## Cd₂ThS₄ in Cmmm, no. 65
MGGAC results
calculated band gap: 1.29 eV

## TaS₂ in R-3m, no. 166, -0.8% isotropic strain within the (0001) plane
HSE06+D3(BJ) results
calculated band gap: 0.00 eV

## Mg₃V₂O₈ in Cmce, no. 64
DFT (PBEsol) results
calculated band gap: 3.35 eV
measured: optical gap = 3.85 eV (fundamental absorption boundary, optical absorption)

## CaAl₂S₄ in R-3m, no. 166, shear strain of +4.5% between the [1-100] and [0001] directions
HSE06+D3 results
calculated band gap: 2.77 eV
measured: unstrained CaAl2S4 (Fddd): band gap = 4.63 eV (single crystal, 300 K, optical energy gap)

## CdZn₂STeSe in C2, no. 5
RS-DDH results
calculated band gap: 1.87 eV

## MgZnGe₂O₆ in C2/c, no. 15
HISS+SOC results
calculated band gap: 5.49 eV

## In₂AlGaB₂N₆ in P1, no. 1, 1.5 GPa
GLLB-SC results
calculated band gap: 2.99 eV

## Al₂PAs in I-42d, no. 122
TASK results
calculated band gap: 2.41 eV

## In2Al2Sb3As in P-4m2
B3LYP results
calculated band gap: 1.34 eV

## Sn₂Ge₃SiN₈ in R3m, no. 160, +1.5% strain along the [0001] axis, no transverse cell relaxation
r2SCANh results
calculated band gap: 2.49 eV

## InAl₃Se₄ in P6₃mc, no. 186, 4.5 GPa
SOGGA results
calculated band gap: 0.58 eV

## Mg₂HfZn₆ in P6/mmm, no. 191
HISS results
calculated band gap: 0.00 eV

## LiGaSe2 in P-4m2
hybrid DFT (HSE06) results
calculated band gap: 2.34 eV
measured: LiGaSe2 (Pna21): band gap = 3.57 eV

## Cd₂HgZnS₄ in R3m, no. 160, +3% strain along the [1-100] axis, no transverse cell relaxation
DSH+SOC results
calculated band gap: 1.84 eV

## HgCd₃STe₃ in R3m, no. 160
hybrid DFT (HSE06) results
calculated band gap: 0.61 eV

## KNa₂SbO₄ in I-42m, no. 121
DFT (PBEsol) results
calculated band gap: 2.68 eV

## wurtzite ZnO in P6₃mc, no. 186, +0.8% isotropic strain within the (10-10) plane
AM05 results
calculated band gap: 0.96 eV
measured: unstrained ZnO (P63mc): band gap = 3.4 eV (0 K)

## TaRuAs in F-43m, no. 216, +1.5% isotropic strain within the (111) plane
B3PW91 results
calculated band gap: 1.56 eV

## HgZn4SeTe4 in Cm, +1.5% biaxial strain in the (001) plane
hybrid DFT (HSE06) results
calculated band gap: 1.32 eV

## Y₃Ni₂Au in P4/mmm, no. 123
HISS results
calculated band gap: 0.00 eV

## Y₂CoRh₂Ge in C2/m, no. 12
HSE12 results
calculated band gap: 0.00 eV

## Li2GeO3 in Cmc21, on the lattice of Li2SiO3
hybrid DFT (HSE06) results
calculated band gap: 5.87 eV
measured: unstrained Li2GeO3 (Cmc21): optical gap = 6.0 eV

## HfMoSe₂Te₂ in P-3m1, no. 164
HISS results
calculated band gap: 0.00 eV

## SnGePb₄ in P3m1, no. 156
hybrid DFT (HSE06) results
calculated band gap: 0.00 eV

## AgAlSe2 in P-4m2
vdW-DF3-opt1 results
calculated band gap: 0.64 eV
measured: AgAlSe2 (I-42d): band gap = 2.7 eV (powder, diffuse reflectance)

## Zr₃IrZnNiAl₃ in P-6, no. 174
DFT (r2SCAN) results
calculated band gap: 0.00 eV

## Na₂InGaH₄ in Amm2, no. 38, uniaxial strain ε = +0.8% along [001]
GW (G₀W₀@r2SCAN) results
calculated band gap: 1.99 eV

## KInW2O8 in P-3m1
HLE17 results
calculated band gap: 4.73 eV

## LiVOsSi in F-43m, no. 216
PBEsol+DMFT results
calculated band gap: 0.00 eV

## tetragonal SiS2 in I-42d
DFT (r2SCAN) results
calculated band gap: 3.55 eV

## CdZn₃S₃Se in R3m, no. 160, shear strain of +3% between the [0001] and [11-20] directions
B3PW91 results
calculated band gap: 2.64 eV

## TiSe₂Br₂ in C2/m, no. 12, fixed ZrSe₂Br₂ cell
DFT (LDA) results
calculated band gap: 0.61 eV